DFT (PBEsol) predicts that Mn3FeNi12 (space group Im-3m) (remark: doubtful) has an electronic DOS in a window of about ±0.4 eV centered on the Fermi energy of 0.980 states/eV per atom and a maximum spin magnetic moment on a single atom of 3.085 μ_B. DFT (r2SCAN) gives Ge2NiPdSi2Zr4 (space group Cm) a Pd-site bond length averaged over the 4 nearest neighbours of 2.450 angstrom. r²SCAN+rVV10 predicts that TiWPtCu (space group Pm) has an electronic DOS in a window of about ±0.2 eV centered on the Fermi energy of 0.592 states/eV per atom. hybrid DFT (HSE06) predicts that BGaN2 (space group P3m1) (under biaxial strain of +2% in the (0001) plane) has a calculated smallest direct gap of 4.792 eV and a directionally averaged hole effective mass (harmonic mean) of 0.672 m0. r²SCAN-L predicts that Mn4NiTa5 (space group P4/mmm) (under 8 GPa) has an electronic DOS in a window of about ±0.2 eV centered on the Fermi energy of 0.573 states/eV per atom. r²SCAN+D3(BJ) predicts that C18H12F4 (space group P-1) (+2% uniaxial strain parallel to [010]) has a calculated smallest direct gap of 1.574 eV. hybrid DFT (HSE06) gives O8Ta3 (space group Pmma) (-0.75% uniaxial strain parallel to [010]) a calculated electronic band gap of 0.0 eV. DFT (LDA) predicts that CoNiY2 (space group P4/mmm) has a formation enthalpy of -0.3 eV per atom. MACE-MPA-0 (machine-learned potential) gives Ba3GeO5 (space group P-43m) (remark: without LO-TO splitting) a maximum zone-center phonon frequency (no LO-TO splitting) of 688 cm-1. GFN1-xTB (tight binding) predicts that 2H-S2W (remark: doubtful: it relaxed to a cell whose proportions differ from the given one's by over 8%) has an average volume per atom of 17 A^3/atom. Measurements on S2W (P63/mmc) find a volume of 17.68 Å³/atom (diffraction). RPA@r²SCAN gives LiO (space group Fm-3m) a relative energy E_rel (reference: P63/mmc structure) of 508.6 meV per atom. DD-r²SCANH gives In2O6SnZn (space group R3) an energy at which optical absorption first reaches 10 per micrometre of 4.813 eV, an optical reflectivity at a wavelength of 589 nm of 9.926 %, a n at 589 nm of 1.920, an extinction coefficient k at 589 nm of 0.000, a n at 193 nm of 2.135 and an extinction coefficient k at 193 nm of 0.370.